r2SCAN+D4 run on La(OH)₃·H₂O (space group P2₁) finished: E_form = -1.79 eV per atom
r2SCAN run on La₃CrN₃ (space group P6₃/m) finished: magnetic moment per atom = 0.00 μB per atom
PBE run on Au2ZnAl (space group P-3m1) finished: E_form = -0.21 eV per atom
PBE run on SrCu₂Ga (space group R-3m) finished: magnetic moment per atom = 0.00 μB per atom
r2SCAN+rVV10 run on Ni₃Bi₂S₂ (space group Pmm2) finished: volume = 18.5 Å³ per atom; vs experimental value: Ni3Bi2S2 (C2/m): volume = 18.28 Å³/atom (diffraction)
r2SCAN+U run on Na₂Mn₃F₁₂ (space group Cmm2) finished: volume = 13.0 Å³ per atom
the learned potential PET-MAD, at its own relaxed structure and not DFT's run on Sc₆Rh₈Pt₈Si₇ (space group Fm-3m) finished: V_0 (MLIP-relaxed structure) = 15.18 Å³ per atom, E_f (MLIP energies, MLIP-relaxed geometries) = -1.091 eV per atom, machine-learned force field energy above the hull of competing phases at MLFF-optimised geometries = 45 meV per atom
r2SCAN run on ZnMn2Te4 (space group Fd-3m) finished: magnetic moment per atom = 1.14 μB per atom